First-principles data

compound; space group; system; theory; result; measured
NiFe3H; Pm-3m; -; DFT-r2SCAN; "largest atom-resolved magnetic moment 2.51 Bohr magnetons; magnetization 2.11 T; absolute DOS spin polarization at EF 75 %; energy gain of the FM state over the most stable alternative spin configuration 147 meV per magnetic atom"; -
TaMgLaCaO6; P21; (001) face; DFT-r2SCAN; E_vac − E_VBM 4.48 eV; -
SnZnN2; P3m1; -; DFT-HSE06; total magnetic moment per atom 0.00 Bohr magnetons per atom; -
BiCa2F; P4/nmm; -; G₀W₀@r²SCAN (with r²SCAN's spin-orbit coupling added); "computed spin-orbit-corrected G0W0 minimum direct gap 1.15 eV; computed offset of the smallest direct gap above the band gap in G0W0 with SOC 0.24 eV"; -
ZnMgO2; R-3m; (10-14) face; DFT-r2SCAN; E_vac − E_VBM 5.32 eV; -
Ga4V2O9; C2/m; -; DFT-r2SCAN; E_f -2.26 eV per atom; -
Mg2BaLi2Si2; R-3m; -; r²SCAN+rVV10; mean atomic volume 22.3 Å³/atom; volume = 22.52 Å³/atom (293 K, diffraction)
beta-VNaO3; Pnma; -; DFT-HSE06; computed band gap 4.65 eV; VNaO3 (C2/c): band gap = 3.1 eV (powder, 295 K, diffuse reflectance)